Benchmark for UN (Fm-3m)

Debye temperature: calculated: DFT-PBEsol 301.2 K; MACE-MPA-0 (machine-learned potential) 305 K; DFT (LDA) 293.1 K | lab: 324 K (NaCl type, calorimetric, from specific heat at 1.3 to 4.6 K)
Poisson's ratio: calculated: DFT (LDA) 0.38; DFT-PBEsol 0.366; MACE-MPA-0 (machine-learned potential) 0.343 | lab: 0.24 (cubic); 0.25 (ceramic, sintered, corrected for porosity)
Lattice constant a: calculated: DFT (LDA) 4.786 Å; DFT-PBEsol 4.811 Å; HSEsol 4.88 Å; PBE+D3 4.829 Å; vdW-DF3-opt2 4.843 Å; PBE0 4.93 Å; RPBE 4.897 Å; optB88-vdW 4.879 Å; DFT-PBE 4.863 Å; revPBE+D3 4.814 Å; hybrid DFT (HSE06) 4.924 Å; BLYP 4.957 Å; revPBE 4.889 Å; vdW-DF2 5.028 Å | lab: 4.89 Å (rocksalt, 300 K)